Calculated properties

Crystal; Symmetry; System; Method; Remark; Result; observed
ZrTi3CrMn3Fe4 (02-21) surface; R3m; -; r2SCAN; -; E_surf 2.37 J m⁻²; -
lanthanum oxyhydroxide (LaO(OH)); P21/m; -; the RPA on the volume (on r2SCAN's orbitals); -; equilibrium volume V0 within the random phase approximation (RPA) 13.33 A^3/atom; -
Zr3Ta2N4 (10-15) surface; P63/mmc; -; PBEsol; -; E_surf 2.35 J m⁻²; -
beryllium silicate (Be2SiO4); I-42d; -; HSE06; -; computed bandgap energy 8.05 eV; Be2SiO4 (R-3): band gap 8.5 eV (single crystal, 300 K, estimate from VUV reflection and luminescence excitation spectra)
BeCN2; Pc; -; r2SCAN; -; "modulus of rigidity 137 GPa; modulus of elasticity 335 GPa"; -
Ca3LaCo4N4; P-42m; double counting: following, bands: r2scan, kelvin: 600; r2SCAN+DMFT at 600 K, paramagnetic; -; "DMFT gap in the paramagnetic phase 0.0 eV; largest long-lived local moment along one axis in paramagnetic DMFT 0.90 μB; maximum root-mean-square z component of the instantaneous local moment in DMFT 1.63 μB"; -
IrSF; C2/m; -; r2SCAN+rVV10; -; "mass density 8.70 g/cc; formation energy ΔEcp relative to the most competing phases 85 meV atom⁻¹; atomisation energy per atom 4.77 eV atom⁻¹"; -
LiBeGe14Bi; F-43m; -; r2SCAN; -; volume per atom 22.2 A^3/atom; -
Zr2Nb4Mn12Ga9C9; C2/m; -; PBEsol; the magnetic order is undecided; net magnetization 0.00 μB per atom; -
Ti3NbP5; C2/m; -; r2SCAN+rVV10; -; net magnetization 0.00 μB per atom; -
PbMgCd4O2(OH)6F4; Pm; -; HSE06; -; computed band gap including spin-orbit coupling 2.27 eV; -
HgZnAs4; F222; -; HSE06; -; computed bandgap energy 0.27 eV; -